Task: estimate the MACE-MPA-0 (machine-learned potential) result for Ni3ZnSi2 [P6/mmm].
Answer: elastic stiffness c44 70.92 GPa, Poisson's ratio (Voigt–Reuss–Hill average) 0.267, speed of sound (longitudinal, polycrystalline) 6.560 km/s, isotropic aggregate V_S 3.700 km/s and θ_D from the mean sound velocity 516.4 K

Q: What does SevenNet-0 (machine-learned potential) give for CsKSb2SSe3 [P1] (-0.75% biaxial strain in the (001) plane)?
A: The volume per atom is 38.8 Å^3/atom.

Task: estimate the GGA-PBEsol result for Y3Au2Zn [P4/mmm].
Answer: softest optical mode frequency at q = 0 (negative if unstable) 50.01 cm⁻¹

Q: What does rMS-RPBEl give for Ta2HfMoP4 [Pmm2] (remark: doubtful: it includes the strain energy of another functional's geometry)?
A: The ΔE_f is -0.87 eV atom⁻¹.

Task: estimate the SCAN result for Sr3Li [Pm-3m] (remark: doubtful: it includes the strain energy of another functional's geometry).
Answer: enthalpy of mixing ΔH_mix with respect to pure Fm-3m strontium and Fm-3m lithium 69.89 meV atom⁻¹

Task: estimate the evGW0@PBEsol result for TaN [I41md] ((001) biaxial strain, ε = +1.6%).
Answer: calculated E_g (direct) 1.101 eV

Q: What does PET-OMat-S (machine-learned potential) give for ZnO [P3m1] ((0001) biaxial strain, ε = -2.4%) (remark: without LO-TO splitting)?
A: The maximum zone-center phonon frequency (no LO-TO splitting) is 542 cm⁻¹.
Experiment gives unstrained ZnO (P63mc) a highest zone-centre phonon of 551.7 cm⁻¹ (single crystal, 10 K, inelastic neutron scattering).

Task: estimate the PBEsol+DMFT result for NbO [P4/nmm].
Answer: largest long-lived d-shell local moment in the paramagnetic state 0.119 μ_B, largest unscreened (instantaneous) d-shell local moment 1.582 μ_B and quasi-particle mass in units of the bare band mass 1.126

Q: What does N12 give for KCuS [Cmcm] (remark: without LO-TO splitting)?
A: The maximum zone-center phonon frequency (no LO-TO splitting) is 253 cm⁻¹.

Task: estimate the PET-OMAD-S (machine-learned potential) result for D022-TiGa3 [I4/mmm].
Answer: elastic stiffness c44 66.95 GPa, Poisson's ratio (Voigt–Reuss–Hill average) 0.233, speed of sound (longitudinal, polycrystalline) 5.279 km/s, isotropic aggregate V_S 3.114 km/s and θ_D from the mean sound velocity 414.5 K

Q: What does HSE give for ScTi2N3 [P-3m1]?
A: The B_0 is 276 GPa.

Q: What does WC give for SrLaGa2 [Amm2]?
A: The ΔE_f is -0.52 eV atom⁻¹.